| Compound | Space group | Case | Theory | Bulk modulus [GPa] | measured |
|---|---|---|---|---|---|
| AlB2-type scandium diboride | - | - | vdW-DF-cx | 196 | bulk modulus 196 GPa (powder, high-pressure X-ray diffraction) |
| Ca3Cr2Si3O12 | Ia-3d | - | hybrid DFT (HSE06) | 160 | bulk modulus 162 GPa (uvarovite, garnet, single crystal, 298 K, adiabatic) |
| CsCl-type CdTm | - | - | revPBE+D3 | 67 | - |
| NaCl-type sodium bromide | - | after r2SCAN+rVV10 structural relaxation | RPA | 24 | bulk modulus 19.9 GPa (NaCl structure, 298 K, adiabatic) |
| delta-aluminum oxyhydroxide | Pmn2₁ | - | revPBE, Reuss's bound, as under hydrostatic pressure | 126 | bulk modulus 162.9 GPa (single crystal, Brillouin scattering) |
| triclinic copper tungstate | P1̄ | - | PBEsol, Reuss's bound, as under hydrostatic pressure | 67 | bulk modulus 139 GPa |
| beta-brass (CuZn) | Pm-3m | - | DFT (LDA) | 156 | bulk modulus 116.2 GPa (298 K, adiabatic) |
| rock-salt BaSe | Fm-3m | - | rev-vdW-DF2 | 39 | bulk modulus 36 GPa (rock-salt) |
| Pd | Fm-3m | - | MS2 | 202 | bulk modulus 180.8 GPa (300 K) |
| beta-gallium(II) sulfide | P6₃/mmc | - | PBE0, Reuss's bound, as under hydrostatic pressure | 2 | bulk modulus 37 GPa |
| AlB2-type zirconium diboride | - | - | HSEsol | 261 | bulk modulus 218 GPa |
| zinc-blende CdSe | F-43m | - | hybrid DFT (HSE06) | 50 | CdSe (wurtzite, P63mc): bulk modulus 53 GPa |
| alpha-MoSi2 | I4/mmm | - | HSEsol | 239 | bulk modulus 210 GPa |
| Zr3Al | Pm-3m | - | r2SCAN+rVV10 | 104 | - |
| jamesonite FePb₄Sb₆S₁₄ | - | - | PBE0 | 24 | - |
| orthorhombic perovskite OsNaO₃ | - | - | RPBE | 145 | bulk modulus 152 GPa (orthorhombic perovskite, synchrotron XRD compression to 41 GPa) |